First-principles data

Formula	Space group	Case	experiment	Method	Remark	Result
hexagonal Ga₂Co₃La	P6/mmm	-	a = 8.892, c = 4.176 Å (HoNi2.6Ga2.4 type)	PBE	-	lattice constant a 9.180 Å; lattice constant c 3.852 Å
tetragonal CoFeO₂	P4/mmm	+0.75% biaxial strain in the (001) plane	-	PBEsol	not the ground state	lattice constant a 3.012 Å; lattice constant c 4.156 Å; density 6.463 g/cm³; mean distance to the nearest neighbour 2.078 Å; shortest distance from Fe to its first shell of neighbours 2.078 Å; longest distance from Fe to its first shell of neighbours 2.130 Å
TaVNbCN2	Amm2	+1.5% biaxial strain in the (010) plane	-	r2SCAN	-	lattice constant a 5.734 Å; lattice constant b 8.940 Å; lattice constant c 5.193 Å; density 9.104 g/cm³; mean distance to the nearest neighbour 2.072 Å; shortest distance from Ta to its first shell of neighbours 2.174 Å
La4Fe3Si5	Amm2	-	-	PBE	-	lattice constant a 17.41 Å; lattice constant b 4.085 Å; lattice constant c 7.057 Å
GeSc₂Te₄	-	two-dimensional structure	-	PBEsol	-	lattice constant a 4.098 Å; mean distance to the nearest neighbour 2.861 Å; height between the outermost atoms 10.28 Å; shortest distance from Te to its first shell of neighbours 2.810 Å; longest distance from Te to its first shell of neighbours 3.032 Å
C54-TiSi₂	-	-	a = 4.8, b = 8.268, c = 8.552 Å (diffraction, on the paper's own axes), density = 4.07 g/cm³	PBE	-	lattice constant a 4.812 Å; lattice constant b 8.277 Å; lattice constant c 8.568 Å; density 4.050 g/cm³; mean distance to the nearest neighbour 2.544 Å; shortest distance from Si to its first shell of neighbours 2.536 Å
Ge2Bi2STe4	Cm	-	-	PBE	-	lattice constant a 13.47 Å; lattice constant b 6.176 Å; lattice constant c 9.694 Å; density 6.317 g/cm³; mean distance to the nearest neighbour 2.791 Å; β of the conventional cell 133.9 °
monoclinic ordered Sc₀.₇₅In₀.₂₅N	P2₁/m	-1.5% uniaxial strain along [100]	-	r2SCAN	-	lattice constant a 5.473 Å; lattice constant b 3.238 Å; lattice constant c 10.69 Å; density 5.436 g/cm³; mean distance to the nearest neighbour 2.234 Å; shortest distance from In to its first shell of neighbours 2.289 Å